Calculated properties

DFT-HSE06 run on paracostibite cobalt antimony sulfide finished: lattice thermal conductivity in its best direction at 300 K by the Boltzmann equation in HSE06 = 23.41 W/(m K)
DFT-r2SCAN run on SrMgMo4O14 [P-1] finished: volume = 15.4 Å³/atom
DFT-PBEsol run on ScTiOs2 (110) surface [Fm-3m] finished: work function = 4.37 eV
DFT-r2SCAN run on NaSrCaGeN3 [C2/c] finished: density = 4.19 g/cm³, energy above competing phases = 121 meV/atom, cohesive energy = 3.90 eV/atom
r²SCAN, with a whole hole run on trifluorosulfonium tetrafluoroborate [P6_3mc], element: S, hole: whole finished: first inflection of the S K edge with a whole hole = 2477.9 eV, first peak of the S K edge with a whole hole = 2478.4 eV, cross-section at the first peak of the S K edge with a whole hole = 1.404 Mb, tallest peak of the S K edge with a whole hole = 2478.4 eV
a fit to the RPA's screening (on r²SCAN's bands) run on TiRuTe [F-43m] finished: inverse range of the screening = 1.43 Å⁻¹
DFT-r2SCAN run on LiZr3TaN6 [C2], (111) surface finished: surface energy = 1.39 J/m2
first-order quasi-harmonic phonons in HSE06 (with r²SCAN's k-mesh correction) run on YCoC2 [Amm2] finished: volume at 300 K with vibrations by HSE06 = 11.90 Å³ per atom, share of the positive part of the expansion at 300 K that modes with a negative Grüneisen parameter cancel, by HSE06 = 0.00 %
DFT-r2SCAN run on Ca2TaNbO4F2 [Pma2] finished: bulk modulus = 137 GPa
an optimally tuned hybrid (PBE-based) run on Mg6(NO3)(OH)7F4 [P2_1] finished: theoretical excess of the least direct gap over the band gap, by the optimally tuned hybrid = 0.16 eV, tuned share of exact exchange at short range = 41.6 %, spread of the Wannier function that it's tuned on = 0.79 Å²
r²SCAN+rVV10 run on TlGaAlI3 [P21/m], (110) surface finished: surface energy = 0.26 J/m2
r²SCAN+rVV10 run on Cu3Sn2Sb [P6_3/mmc] finished: spin polarisation of the current, negative for the minority spin = 0.00 %, root-mean-square Fermi velocity = 10.09 10⁵ m/s, lowest plasma frequency of any direction = 6.67 eV, resistivity times mean free path = 9.4 10⁻¹⁶ Ω m², resistivity times mean free path, along the best axis = 8.6 10⁻¹⁶ Ω m², resistivity times mean free path, along the worst axis = 11.3 10⁻¹⁶ Ω m²
linear response in r²SCAN run on C49 titanium disilicide [Cmcm], spin-orbit: if heavy finished: electron-phonon coupling λ = 0.21
DFT-HSE06 run on Si3B2C6 [R-3c] finished: volume = 9.9 Å³/atom
DFT-r2SCAN run on Ca3Tm12H4O12F14 [P-3m1] finished: bulk modulus = 115 GPa
strained cells' levels (r²SCAN, without spin-orbit coupling) run on Bi2SeS2 [R3m] finished: holes' deformation potential = 4.4 eV
DFT-r2SCAN run on iridium trioxide [R-3c] finished: density = 9.37 g/cm³, energy above competing phases = 110 meV/atom, cohesive energy = 4.52 eV/atom, states at Fermi level = 0.44 per eV per atom
DFT-r2SCAN run on Pa2CoB10 [Pbam] finished: volume = 9.6 Å³/atom
DFT-r2SCAN run on W2MoO7F2 [C2] finished: least plasma energy over polarisations = 3.94 eV, ratio of the second-greatest to the greatest of the three principal plasma energies = 0.91, share of sunlight that a flat surface absorbs = 47 %, transmittance of daylight through a film 200 nm thick = 12 %, plasmonic quality −ε1/ε2 at 555 nm = 0.00, reflectance at 555 nm = 11 %
DFT-r2SCAN run on Co2MnGe [Fm-3m] finished: formation energy = -0.27 eV/atom [measured: formation enthalpy -127 kJ/mol (give or take 0.031, at 298 K, by direct synthesis calorimetry)]
DFT-PBEsol run on Mo2TcGe (102) surface [P4_2/mmc] finished: surface energy = 2.61 J/m2
DFT-r2SCAN run on MnRuSn (013) surface [Pnma] finished: surface energy = 1.20 J/m2
r²SCAN+rVV10 run on NaAlBiSb3 [Pnma], temperature: 300 finished: lattice thermal conductivity in its best direction at 300 K by the Boltzmann equation in r2SCAN = 1.51 W/(m K), mean lattice thermal conductivity with one isotope of each element at 300 K by the Boltzmann equation in r2SCAN = 0.82 W/(m K), share of the heat-carrying phonons' scattering that is by four-phonon collisions at 300 K by the Boltzmann equation in r2SCAN = 20.4 %, free path beyond which half of the heat is carried at 300 K by the Boltzmann equation in r2SCAN = 9.8 nm, lattice thermal conductivity along a at 300 K by the Boltzmann equation in r2SCAN = 0.46 W/(m K), lattice thermal conductivity along b at 300 K by the Boltzmann equation in r2SCAN = 1.51 W/(m K)
the Boltzmann equation for a metal (on r²SCAN's electron-phonon coupling, with PBEsol's spin-orbit correction) run on LuScAl6 [Fm-3m], spin-orbit: if heavy finished: phonon-limited resistivity at 300 K = 6.67 μΩ cm, phonon-limited resistivity at 300 K along the best direction in r2SCAN, with any correction for spin-orbit coupling = 6.67 μΩ cm, ratio of the highest to the lowest resistivity by direction in r2SCAN, with any correction for spin-orbit coupling = 1.00, mean free path of electrons at 300 K in r2SCAN, with any correction for spin-orbit coupling = 21.5 nm, Drude lifetime of the electrons at 300 K in r2SCAN, with any correction for spin-orbit coupling = 20.6 fs, resistivity at 300 K of a square wire 8 nm wide in r2SCAN, with any correction for spin-orbit coupling = 27.0 μΩ cm